Simulation summary

[DFT-r2SCAN] Be₃OsB₂ (R3m, rhombohedral): formation energy per atom = 0.08 eV atom⁻¹
[DFT-r2SCAN] Ni₄P₇ (R3, rhombohedral): formation energy per atom = -0.27 eV atom⁻¹
[DFT-r2SCAN] W₄LaCaSi₄C₂ (P4/mmm, tetragonal): density ρ = 9.01 g cm⁻³, energy above the convex hull of competing phases = 45 meV per atom, E_coh = 6.32 eV atom⁻¹, electronic DOS g(EF) = 0.42 per eV per atom
[r²SCAN+D4] SBr2 (Pnn2): volume = 31.0 Å3/atom
[r²SCAN+U] Mn₂Cd₃O₅ (R3̄m, rhombohedral): volume = 12.2 Å3/atom
[r²SCAN+U+rVV10] Mn₇S₂Cl₁₀ (P3̄m1, trigonal) (remark: the magnetic order is undecided): E(lowest non-FM order) − E(FM) = -19 meV per magnetic atom
[r²SCAN+U+rVV10] WMn₃O₆ (R3, rhombohedral): magnetic moment = 0.50 Bohr magnetons per atom
[DFT-PBE] CuMn2B3O12 (C2): volume = 15.0 Å3/atom
[DFT-r2SCAN] La₂IBr₂ (C2/m, monoclinic): ε_elec from r2SCAN = 9.82
[r²SCAN+rVV10] MnK₂Te₂ (I4̄2d, tetragonal): maximum altermagnetic spin splitting = 0.11 eV, energy gain of the most stable altermagnetic configuration over the lowest non-altermagnetic one = 14.2 meV per magnetic atom
[DFT-r2SCAN] GaAg₃ (P6₃/mmc, hexagonal): shear elastic modulus = 18 GPa, elastic modulus = 52 GPa
[DFT-r2SCAN] Li₆CCl₂ (Immm, orthorhombic): formation energy per atom = -0.75 eV atom⁻¹
[r²SCAN+rVV10] MnSb₂S₄ (Ibam, orthorhombic): volume = 26.3 Å3/atom; vs experiment: MnSb2S4 (Pnma): volume = 22.45 Å³/atom (diffraction)
[r²SCAN+U+rVV10] Al₂VO₆H₃ (P2₁2₁2₁, orthorhombic): volume = 7.4 Å3/atom
[r²SCAN+rVV10] Co₂TlSbO₆ (C2/m, monoclinic): density ρ = 6.20 g cm⁻³, energy above the convex hull of competing phases = 55 meV per atom, E_coh = 4.57 eV atom⁻¹
[DFT-r2SCAN] AlMnY (P6̄2m, hexagonal): density ρ = 4.40 g cm⁻³, E_coh = 3.97 eV atom⁻¹, electronic DOS g(EF) = 0.301 per eV per atom
[DFT-r2SCAN] PdRuP (P4/nmm, tetragonal): density ρ = 9.01 g cm⁻³, E_coh = 5.18 eV atom⁻¹, electronic DOS g(EF) = 0.44 per eV per atom
[DFT-r2SCAN] Fe2Co (Cmmm): magnetic moment = 2.41 Bohr magnetons per atom
[r²SCAN+U] V₃Fe₃O₁₀ (P1̄, triclinic): calculated lowest direct bandgap = 0.44 eV
[r²SCANh] ilmenite SnMgO₃: formation energy per atom = -2.31 eV atom⁻¹
[DFT-r2SCAN] TaBaLiO₄ (P4/nmm, tetragonal): magnetic moment = 0.00 Bohr magnetons per atom
[DFT-r2SCAN] Ti7Ta2 (P-62m): volume = 17.4 Å3/atom
[r²SCANh] MoLiCsO₄ (Cc, monoclinic): volume = 20.3 Å3/atom
[DFT-PBE] Mn (P6/mmm, hexagonal): formation energy per atom = 0.13 eV atom⁻¹; vs experiment: Mn (β, P4332): formation enthalpy = 2 kJ/mol (298 K)